calcium titanate (CaTiO₃) (No. 160)
functional: r²SCAN
calculated lowest direct band-gap energy E_dir: 3.226 eV
expt.: CaTiO3 (orthorhombic perovskite, Pnma): smallest direct gap 3.5 eV (Gamma-Gamma, approximate)

B3 aluminum arsenide
functional: GGA-PBEsol
Hill shear modulus: 39.80 GPa
Young's modulus E in the Hill approximation: 100.8 GPa
elastic stiffness c11: 107.7 GPa
elastic stiffness c12: 54.08 GPa
elastic stiffness c44: 51.87 GPa
expt.: shear modulus 42.4 GPa, Young's modulus 116 GPa, C11 119.9 GPa (zincblende), C12 57.2 GPa (zinc blende, 300 K), C44 59.5 GPa (zinc blende, 300 K)

SnGe3Te4 (Pm), -2% biaxial strain in the (001) plane
functional: rev-vdW-DF2
lattice parameter a: 4.485 angstrom
unit-cell parameter b: 4.181 angstrom
unit-cell parameter c: 11.97 angstrom
crystallographic density Dx: 6.271 g/cm^3
mean nearest-neighbor separation: 2.815 angstrom
distance from tin to the closest atom in its first coordination shell: 2.991 angstrom

SrEuO₂ (No. 123)
functional: LDA
electronic DOS in a window of about ±0.2 eV centered on the Fermi energy: 0.499 states/eV per atom
mean Fermi speed: 1.167 10⁵ m/s
spin polarization near EF: 81.94 %
largest atomic spin magnetic moment: 6.714 Bohr magnetons

LaNi3 (R-3m), -1% biaxial strain in the (0001) plane
functional: CHGNet 0.3.0 (machine-learned potential)
mean atomic volume: 15.2 Å³/atom
expt.: unstrained LaNi3 (R-3m): volume 15.56 Å³/atom (diffraction)

beta-silicon nitride (No. 176), +1% equibiaxial strain in (101̄0)
functional: GGA-PBE
calculated lowest direct band-gap energy E_dir: 4.309 eV
expt.: unstrained Si3N4 (γ, spinel, Fd-3m): band gap 5.05 eV

Zn₃In (No. 25)
functional: GGA-PBEsol
electronic DOS in a window of about ±0.2 eV centered on the Fermi energy: 0.341 states/eV per atom
mean Fermi speed: 11.35 10⁵ m/s

ordered Hf₀.₂₅Zr₀.₂₅Ti₀.₅O₂ (No. 6), +1.5% uniaxial strain parallel to [010]
functional: HSE06+D3(BJ)
calculated lowest direct band-gap energy E_dir: 4.552 eV

platinum diphosphide (PtP₂) (No. 15)
functional: GGA-PBE
lowest zone-center optical phonon frequency (negative if imaginary): 99.23 cm⁻¹

tungsten disulfide (WS₂), sheet, ε_biax = +1% in plane
functional: GGA-PBE
strain-induced change in total energy: 2.775 meV/atom
mean normal membrane stress (tension positive): 1.527 N/m

SnGeCS (No. 160)
functional: GGA-PBEsol
electronic DOS in a window of about ±0.2 eV centered on the Fermi energy: 0.289 states/eV per atom
mean Fermi speed: 7.132 10⁵ m/s

cubic perovskite lead zirconate
functional: GGA-PBE
longitudinal wave velocity of the polycrystalline aggregate: 5.764 km s⁻¹
transverse acoustic velocity vT in polycrystalline form: 3.154 km s⁻¹
Debye temperature (elastic): 427.9 K

HfSi₂N₄ (No. 160)
functional: GGA-PBEsol
effective mass of electrons: 0.32 m_0

W4Ag (I4/mmm)
functional: GGA-PBE
lowest zone-center optical phonon frequency (negative if imaginary): 89.88 cm⁻¹

TiPbCl₃I₃, sheet, ε_biax = -1.6% in plane
functional: GGA-PBEsol
conduction band minimum below the vacuum level: 5.05 eV

ordered Ge₀.₂₅Si₀.₇₅ (No. 156)
functional: GFN1-xTB (tight binding)
remark: without LO-TO splitting
maximum zone-center phonon frequency (no LO-TO splitting): 445 cm⁻¹
expt.: Ge0.25Si0.75 (diamond-type random alloy, Fd-3m): highest zone-centre phonon 502 cm⁻¹ (film, 300 K, Raman scattering)

CuK₂As (No. 63), 1.5 GPa
functional: GGA-PBE
remark: doubtful
static dielectric constant: 10.9

B33 NiZr, 15 GPa
functional: GGA-PBEsol
mean atomic volume: 14.8 Å³/atom
expt.: NiZr (Cmcm) at ambient pressure: volume 16.65 Å³/atom (diffraction)

osmium (Os) (No. 194), 7.5 GPa
functional: r²SCAN
mean atomic volume: 13.8 Å³/atom
expt.: Os (P63/mmc) at ambient pressure: volume 13.98 Å³/atom (diffraction)

FeRuBi₂O₆ (No. 146)
functional: MACE-MPA-0 (machine-learned potential)
remark: without LO-TO splitting
maximum zone-center phonon frequency (no LO-TO splitting): 394 cm⁻¹

VTi₃O₈ (No. 115), 2.5 GPa
functional: RPBE
mean atomic volume: 11.6 Å³/atom

PdCo (No. 166), -1.5% equibiaxial strain in (101̄0)
functional: MACE-MPA-0 (machine-learned potential)
mean atomic volume: 13.2 Å³/atom

VTaCs₂S₆ (No. 225)
functional: PET-OMAD-S (machine-learned potential)
remark: without LO-TO splitting
maximum zone-center phonon frequency (no LO-TO splitting): 441 cm⁻¹

Sb₂Se₂Te, sheet, ε_biax = +0.8% in plane
functional: LDA
effective mass of electrons: 0.10 m_0

VHfN₂ (No. 187)
functional: PET-OMAD-S (machine-learned potential)
elastic stiffness c44: 111.2 GPa
Poisson's ratio (Voigt–Reuss–Hill average): 0.282
longitudinal wave velocity of the polycrystalline aggregate: 6.529 km s⁻¹
transverse acoustic velocity vT in polycrystalline form: 3.598 km s⁻¹
Debye temperature (elastic): 557.2 K

AlGa₅P₅Sb (No. 156)
functional: r²SCAN
ΔHf: -0.45 eV/atom

diamond cubic tin
functional: SevenNet-l3i5 (machine-learned potential)
mean atomic volume: 36.8 Å³/atom
expt.: volume 34.19 Å³/atom (diffraction)

ordered InSe₀.₅S₀.₅ (No. 187)
functional: PET-OMAD-S+D3(BJ) (machine-learned potential)
lowest zone-center optical phonon frequency (negative if imaginary): 26.09 cm⁻¹

GaAlNAs (Pmc21)
functional: GGA-PBEsol
ΔHf: -0.50 eV/atom

Sn₃Cd₃Zn₂O₈ (No. 99), 3 GPa
functional: PBE+D3(BJ)
electronic DOS in a window of about ±0.4 eV centered on the Fermi energy: 0.230 states/eV per atom

ordered Ga₀.₇₅Al₀.₂₅P₀.₇₅As₀.₂₅ (No. 8), +1.5% uniaxial strain parallel to [010]
functional: GGA-PBEsol
hole eff. mass (directional harmonic avg.): 0.197 m_0
strain-induced change in total energy: 1.720 meV/atom
σ (uniaxial, tension positive): 1.869 GPa

Cd₂SnPb₂Se₅ (No. 160)
functional: PET-MAD-S 1.6 (machine-learned potential)
remark: without LO-TO splitting
maximum zone-center phonon frequency (no LO-TO splitting): 171 cm⁻¹